Formula, Symmetry, Case, Method, Result, experimental value
CsCl-type CaHg, -, -, r2SCAN, density 7.55 g/cm³; energy above competing phases -86 meV/atom; cohesive energy 1.88 eV/atom; states at Fermi level 0.54 per eV per atom, -
Cs3Au3As2, "R-3m, No. 166", -, r2SCAN+rVV10, formation energy -0.59 eV/atom, -
Ba2Mg(BO3)2, R-3m, -, HSE06, volume 12.5 Å³/atom, volume = 12.38 Å³/atom (diffraction)
ScRuSb, F-43m, -, isotropic Eliashberg theory in PBEsol, superconducting temperature by isotropic Eliashberg theory 9.8 K, -
CsTaWO6, "P41, No. 76", -, r2SCAN, net magnetic moment 0.00 μB/atom, -
TlCuSb2Te4, "R3m, No. 160", temperature: 600, "PET-OMat, anharmonic (SCPH), on a structure that the potential relaxed and DFT didn't", "lowest static frequency in the superlattice at 600 K by SCPH in a learned potential 9 cm⁻¹; static frequency of the softest mode that doubles the cell at 600 K by SCPH in a learned potential 9 cm⁻¹; static frequency of the lowest optical mode at Γ at 600 K by SCPH in a learned potential 14 cm⁻¹; static frequency of the lowest optical mode at Γ, if it's polar, at 600 K by SCPH in a learned potential 14 cm⁻¹; anharmonicity σ, with zero-point motion, at 600 K by SCPH in a learned potential 0.51; volume at 600 K by SCPH in a learned potential 33.33 Å³ per atom", -
fluorite-type LaH2, "Fm-3m, No. 225", -, r2SCAN, resistivity at 300 K of a square wire 8 nm wide in r2SCAN 37.2 μΩ cm, -
Cs2As4O7, "Imm2, No. 44", -, r2SCAN+rVV10, net magnetic moment 0.00 μB/atom, -